Calculated properties

Compound; Symmetry; System; Functional; Remark; Result; experiment
rutile germanium oxide; P42/mnm, no. 136; -; DFT (PBEsol); -; "C33 533.6 GPa; C44 142.2 GPa; Poisson's ratio (Voigt–Reuss–Hill average) 0.257; longitudinal sound speed in the polycrystalline material 8.155 km/s; transverse acoustic velocity v_T in polycrystalline form 4.661 km/s; Debye temperature from elastic constants 730.0 K"; C33 599.4 GPa (single crystal, ultrasonics), C44 161.5 GPa (rutile structure, 298 K), Poisson's ratio 0.26 (tetragonal, isotropic average), longitudinal speed of sound 8.56 km/s (rutile, 293 K, Hill average of single-crystal elastic constants, ultrasonic pulse), transverse speed of sound 4.9 km/s (rutile, 298 K), Debye temperature 870 K (tetragonal)
K2ScCuI6; Fm-3m, no. 225; -; DFT (PBE); doubtful: it includes the strain energy of another functional's geometry; ΔH_f -1.22 eV atom⁻¹; -
Ba2SrTi3O9; Cmmm; at 5 GPa; DFT (r2SCAN); doubtful; direction-averaged hole mass m_h (harmonic mean) 1.160 m_0; -
CuWS3Se; P3m1; at 3 GPa; rev-vdW-DF2; -; atomic volume 17.0 A^3/atom; -
Mn2NiAuSb2; R3m, no. 160; -; WC; -; "near-Fermi-level density of states (DOS, window half-width ≈ 0.2 eV) 0.245 states/eV per atom; spin polarization near the Fermi level 46.63 %; maximum local spin moment 3.990 μB"; -
RuPd2Ni3Si3; Amm2, no. 38; -; revPBE; -; near-Fermi-level density of states (DOS, window half-width ≈ 0.2 eV) 0.510 states/eV per atom; -
Li4AsH; I41/a, no. 88; -2.25% uniaxial strain along [001]; DFT (PBEsol); -; "minimum optical phonon frequency ω_min at the Γ point (imaginary modes negative) 82.94 cm-1; one-third of the trace of the high-frequency dielectric tensor 7.452; polarization-averaged long-wavelength refractive index 2.730"; -
GaAl2; I4/mmm, no. 139; at 5 GPa; DFT (PBEsol); doubtful; "lattice parameter c 11.54 Å; shortest center-to-vertex distance in the Ga coordination polyhedron 2.787 Å"; -
CuTlO2; R-3m, no. 166; at 6 GPa; DFT (PBE); doubtful; "near-Fermi-level density of states (DOS, window half-width ≈ 0.2 eV) 0.975 states/eV per atom; maximum local spin moment 0.363 μB"; -
NaCl-type cerium monosulfide; -; on the lattice of LaS; DFT (PBEsol); -; bulk modulus B 50 GPa; unstrained CeS (Fm-3m): bulk modulus 82 GPa
rocksalt tin(II) sulfide; -; +2% biaxial strain in the (001) plane, other dimensions held; DFT (PBEsol); -; "⟨d_NN⟩ 2.866 Å; shortest center-to-vertex distance in the S coordination polyhedron 2.866 Å; longest center-to-vertex distance in the S coordination polyhedron 2.923 Å"; -
orthorhombic CaCl2; Pnnm; -; DFT (PBEsol); -; Debye temperature from elastic constants 257.5 K; -
rock-salt AgCl; Fm-3m; +2.4% biaxial strain in the (111) plane; PBE+D3(BJ); -; "strain energy 1.487 meV/atom; mean biaxial stress (tension positive) 0.472 GPa"; -
Ag5CuSn2; Pm, no. 6; -1.5% uniaxial strain along [100]; DFT (PBE); -; "a 5.072 Å; b-axis lattice constant 4.823 Å; lattice parameter c 6.081 Å; ρ 9.379 g/cm3; ⟨d_NN⟩ 2.890 Å; shortest center-to-vertex distance in the Sn coordination polyhedron 2.854 Å"; -
AlB3N4; Imm2; at 8 GPa; PET-OMAD-S+D3(BJ) (machine-learned potential); -; atomic volume 8.3 A^3/atom; -
SiSn; Cm, no. 8; -1.5% biaxial strain in the (001) plane; DFT (r2SCAN); -; "longest center-to-vertex distance in the Si coordination polyhedron 2.606 Å; (001) out-of-plane strain 1.018 %"; -
Li2MgC2O6; R-3, no. 148; -; MACE-MPA-0 (machine-learned potential); -; "C11 158.2 GPa; C12 23.23 GPa; C13 -17.01 GPa; C33 71.07 GPa; C44 -3.46 GPa"; -
Al3B5N8; Pm, no. 6; -; rev-vdW-DF2; -; ΔH_f -1.00 eV atom⁻¹; -
Hf4Co7Ge6; Im-3m; +2.4% biaxial strain in the (110) plane; PET-OMat-S (machine-learned potential); -; atomic volume 14.7 A^3/atom; -
Ca2HfZrS6; R3, no. 146; at 8 GPa; RPBE; -; calculated energy gap 1.53 eV; -
BiSbCl6; -; sheet; WC; -; ionisation energy 7.10 eV; -
SnGeSe2; -; free-standing 2D crystal, +2% uniaxial strain along a shortest lattice vector, other dimensions held; DFT-LDA; doubtful: the k-points may have missed a band edge, or a crossing of bands; electron affinity (EA) 3.81 eV; -
HfVSe2Te2; -; free-standing 2D crystal, -2% uniaxial strain along a shortest lattice vector; DFT (PBE); -; in-plane lateral strain 0.675 %; -
Ni6In2BiSb; Pmm2, no. 25; -; DFT (PBEsol); -; near-Fermi-level density of states (DOS, window half-width ≈ 0.2 eV) 0.579 states/eV per atom; -
Na6TiCr2F18; P321, no. 150; -; DFT (r2SCAN); -; maximum local spin moment 1.960 μB; -
bcc tantalum metal; -; -; DFT (PBEsol); -; bulk modulus B 209 GPa; bulk modulus 194 GPa (bcc, ultrasonic)
TiSi2O6; C222, no. 21; -; DFT-LDA; -; atomic volume 15.5 A^3/atom; -
1T-HfS2; P-3m1; -; PBE+D3(BJ); -; "a 3.606 Å; lattice parameter c 5.767 Å; ρ 6.203 g/cm3; ⟨d_NN⟩ 2.541 Å; shortest center-to-vertex distance in the Hf coordination polyhedron 2.541 Å; longest center-to-vertex distance in the Hf coordination polyhedron 2.541 Å"; a = 3.64, c = 5.84 Å (hexagonal), density 6 g/cm³ (hexagonal)
AuSbCl2I2; P3m1, no. 156; at 3 GPa; PBE+D3(BJ); -; near-Fermi-level density of states (DOS, window half-width ≈ 0.2 eV) 0.478 states/eV per atom; -
HfPtSe4; P2/m, no. 10; -1% biaxial strain in the (100) plane; PET-OMAD-S+D3(BJ) (machine-learned potential); -; atomic volume 20.5 A^3/atom; -
KScHf2O6; P4/mmm; -; DFT (PBE); -; atomic volume 13.5 A^3/atom; -
YTaO4; P21; +2% biaxial strain in the (001) plane; DFT (PBEsol); -; "longest center-to-vertex distance in the Ta coordination polyhedron 2.196 Å; (001) out-of-plane strain -1.766 %"; -